Q: What does WC give for the (010) facet of TiNbSiGe [Cm, No. 8] (7.2 Å film)?
A: The work function is 4.24 eV.

Q: What does DFT (PBEsol) give for a (111) film of Mg₃Sc (about 8 Å thick, with Pt for the outermost Mg)?
A: The work function is 3.77 eV.

Task: estimate the DFT (PBEsol) result for a (001) film of NiP₂ (about 14 Å thick).
Answer: work function 4.97 eV

Task: estimate the r2SCAN+rVV10 result for the (110) facet of Ni₂SiGe [Pmc2₁, No. 26] (8.7 Å film).
Answer: work function 4.80 eV

Q: What does DFT (PBE) give for the (110) surface of HfZr2N3 [I4/mmm] (4.6 Å film)?
A: The work function is 2.57 eV.

Q: What does DFT (PBEsol) give for the (001) facet of AuCuSn₂ [Pnnm, No. 58] (4.3 Å film)?
A: The work function is 4.47 eV.

Q: What does DFT (r2SCAN) give for the (110) facet of HfTiGe₂Si₂ [F222, No. 22] (10.7 Å film)?
A: The work function is 4.06 eV.

Task: estimate the DFT (LDA) result for the (010) surface of TaGeSi [Fdd2] (10.9 Å film).
Answer: work function 4.59 eV

Q: What does DFT (LDA) give for a sheet of TiSnSe₄ [P2/m, No. 10] (4 layers)?
A: The work function is 5.95 eV.

Q: What does PBE+D3(BJ) give for a sheet of NbSe2 [P63/mmc] (4 layers)?
A: The work function is 5.56 eV.
Experiment gives NbSe2 (P63/mmc) a work function of 5.9 eV.

Q: What does DFT (LDA) give for the (001) surface of MnGe [P213] (7.1 Å film)?
A: The work function is 4.62 eV.

Task: estimate the PBE+D3(BJ) result for a sheet of Td-WTe₂ (3 layers).
Answer: work function 4.34 eV
When WTe2 (Pmn21) is measured, the work function is 4.9 eV ((001) face, laser ARPES).